* AlGaSb<sub>2</sub> (P3m1), gap: own, wavelength: 589, thickness: 500: r²SCAN with independent particles and r²SCAN's gap, at long wavelengths independent-particle refractive index in the long-wavelength limit 3.52, independent-particle birefringence Δn in the long-wavelength limit 0.012
* TiPtSi (Pnma): r2SCAN mass density 10.17 g cm⁻³, E<sub>compound</sub> − E<sub>competing</sub> phases -128 meV atom⁻¹, E<sub>coh</sub> per atom 6.07 eV per atom, DOS at the Fermi level 0.14 per eV per atom
* NbHgO<sub>3</sub> (P-1): r²SCAN+D4 (remark: without LO-TO splitting) highest-frequency Γ mode without LO–TO splitting 779 cm-1
* pyrochlore AlF<sub>3</sub>: r²SCAN+rVV10 volume 13.9 Å³/atom; vs experimental value: AlF3 (R-3c): volume = 10.92 Å³/atom (diffraction)